Calculated properties

| Crystal | Symmetry | System | measured | Functional | Remark | Result |
|---|---|---|---|---|---|---|
| AsGa2Sb | Pmn21, No. 31 | Ge_Ga center (site 3 of 4), 1 out of 16 | - | PBEsol | - | computed gap between filled and empty levels 0.000 eV |
| Ni2PdTi3 | P4/mmm, No. 123 | (110) face, 7.9 Å thick film | - | HSE06 | - | computed band gap 0.00 eV |
| D019 Fe3Ge | P63/mmc, No. 194 | - | ordered moment 2 μB (hexagonal kagome, Mn3Sn type, for Fe) | HSEsol | - | net spin moment of the cell 48.37 μB; largest spin moment on one atom 2.843 μB |
| In2Mg9Sn | P4/mmm, No. 123 | - | - | PBEsol | - | density of states within about 0.4 eV of the Fermi level 0.399 states/eV per atom |
| MgCdO2 | Pmmn | (010) surface, 6.7 Å film | - | HSE06 | - | computed band gap 2.71 eV |
| Heusler AlHfNi2 | - | (110) face, 8.5 Å thick film | - | PBEsol | - | surface energy 1.96 J/m2 |
| OS2Yb2 | P21/c, No. 14 | (010) face, 13.4 Å thick film | - | r2SCAN | 4f levels left out | computed band gap 2.88 eV |
| Hf6CN2 | P-31m | neutral N vacancy, 27-atom cell | - | HSE06 | - | density of states within about 0.4 eV of the Fermi level 0.539 states/eV per atom |
| Sn4Pb3GeSe2Te6 | Pm | - | - | PET-MAD-S 1.6 (machine-learned potential) | - | shear modulus (Hill average) 15.15 GPa; Young's modulus (Hill average) 37.88 GPa; highest zone-centre vibration of the computed cell 163.2 cm⁻¹; energy of mixing from Sn2Ge2SeTe3 and Sn2Pb2SeTe3 in the R3m structure 9.073 meV/atom; Poisson's ratio (Hill average) 0.250; longitudinal speed of sound in a polycrystal 2.600 km/s |
| CaFeTaO5 | C2/c | neutral Fe-on-Ca antisite, 32-atom cell | - | N12 | - | onset of strong absorption (10 per μm) 2.164 eV; reflectance at 589 nm 22.28 %; refractive index at 589 nm 2.716; extinction coefficient at 589 nm 0.410; refractive index at 193 nm 1.562; extinction coefficient at 193 nm 1.124 |
| Ge7Si | Pm, No. 6 | V_Si⁰ center (site 1 of 2), in the silicon-rich limit, using a cell of 32 atoms | - | r2SCAN | doubtful | formation energy 2.47 eV |
| Sr2AgO2Br | R-3m | (11-20) surface, 8.0 Å film | - | PBEsol | - | computed band gap 2.21 eV |
| Ga3P2As | C2/m | neutral Ga vacancy (next to 1 Ga and 3 P), 36-atom cell | - | HSE06 | - | computed widest gap near the Fermi level 0.638 eV; computed gap between filled and empty levels 0.000 eV |
| Sn5Ge4Si3 | P3m1 | Pb substituting for Si (next to 3 Ge and 1 Sn), 1 in 9 | - | B1WC | doubtful | computed widest gap near the Fermi level 0.211 eV; computed gap between filled and empty levels 0.211 eV |
| In2AuCoSb2 | - | (11-20) film, about 9 Å thick (on the ordered crystal's own axes) | - | rev-vdW-DF2 | - | computed band gap 0.00 eV |
| FeB2 (iron diboride) | P63/mmc, No. 194 | (10-10) face, 9.6 Å thick film | - | AM05 | doubtful: it includes the strain energy of another functional's geometry | surface energy 2.87 J/m2 |
| InPd3 | P63/mmc, No. 194 | In_Pd⁰ center, 24 atoms/cell | - | r2SCAN | - | mean outward shift of the defect site's first shell of neighbours 0.021 Å; largest shift of a host atom 0.162 Å |
| VCrPt6 | P4/mmm | - | - | PBEsol+DMFT | - | largest lasting moment of a d shell in the paramagnet 3.800 μB; largest instantaneous moment of a d shell 3.977 μB |
| Cl6LiNa2Tl | R3, No. 146 | V_Tl⁰ center, pure-element reservoirs, 40-atom supercell | - | LDA | doubtful: it includes the strain energy of another functional's geometry | formation energy 5.52 eV |
| SrAs2S4 | P1 | - | - | r2SCAN | - | shear modulus (Hill average) 9.45 GPa; Young's modulus (Hill average) 24.83 GPa; Poisson's ratio (Hill average) 0.314; longitudinal speed of sound in a polycrystal 3.255 km/s; transverse speed of sound in a polycrystal 1.696 km/s; elastic Debye temperature 189.7 K |
| MgCd2STe2 | P3m1 | - | - | WC | - | hole mass (harmonic mean over directions) 0.216 m_e |
| Co2PtY5 | Fmmm, No. 69 | Zn_Co center, 1 out of 8 | - | r2SCAN | - | density of states within about 0.4 eV of the Fermi level 0.912 states/eV per atom |
| BaO8TiV2 | C2/m, No. 12 | (110) face, 14.1 Å thick film | - | SCAN+rVV10 | - | computed band gap 1.27 eV |
| Ge3N4 (germanium(IV) nitride) | P31c, No. 159 | vanadium dopant on a Ge site (site 2 of 2), 1 out of 12 | - | PBEsol | - | computed widest gap near the Fermi level 1.636 eV; computed gap between filled and empty levels 0.000 eV |
| CoFeSnTi | F-43m, No. 216 | (110) face, 8.5 Å thick film | - | r²SCAN+rVV10 | doubtful | density of states within about 0.2 eV of the Fermi level 0.616 states/eV per atom; spin polarisation near the Fermi level -7.00 %; largest spin moment on one atom 2.914 μB |
| Br2CaH | P-1, No. 2 | I_Br center (site 2 of 2), 1 out of 16 | - | BEEF-vdW | doubtful: it includes the strain energy of another functional's geometry | substitution energy 0.69 eV |
| BeCdGeO4 | I-4, No. 82 | Bi_Ge center, 1 out of 5 | - | optPBE-vdW | doubtful: it includes the strain energy of another functional's geometry | substitution energy 3.56 eV |
| Ca8La2STe15Y6 | Cm, No. 8 | - | - | HSE06 | - | density of states within about 0.4 eV of the Fermi level 0.364 states/eV per atom |
| Mg2Au | C2/m | - | - | r2SCAN | - | density of states within about 0.4 eV of the Fermi level 0.258 states/eV per atom |
| SiTiZr | P31m, No. 157 | V_Zr⁰ center, pure-element reservoirs, 27-atom supercell | - | PBEsol | - | formation energy 4.75 eV |
| Al3RuTi2 | P63/mmc, No. 194 | (10-10) face, 8.8 Å thick film | - | HSE06 | - | computed band gap 0.00 eV |
| Fe4Sn6Y | I-42m, No. 121 | (001) face, 9.4 Å thick film | - | HSE06 | - | magnetic moment 1.00 μB/atom |